Simulation summary

CuGaS2 (copper gallium sulfide) in P4/mmm, tetragonal, uniaxial [001] strain of -1.6% | PBE+D3(BJ) (remark: without LO-TO splitting) | top optical phonon 358 cm⁻¹ [experiment: unstrained CuGaS2 (chalcopyrite, I-42d): highest zone-centre phonon 372 cm⁻¹ (Raman spectroscopy)]
ScIn3N4 in Pm-3m, -1.5% biaxial strain in the (001) plane | PBE (remark: without LO-TO splitting) | top optical phonon 505 cm⁻¹
Ge5Si in P3m1, trigonal, biaxially strained by -1% in the (0001) plane | GFN1-xTB (tight binding) (remark: without LO-TO splitting) | top optical phonon 330 cm⁻¹
4H-silver | PET-OMat-S (machine-learned potential) (remark: without LO-TO splitting) | top optical phonon 158 cm⁻¹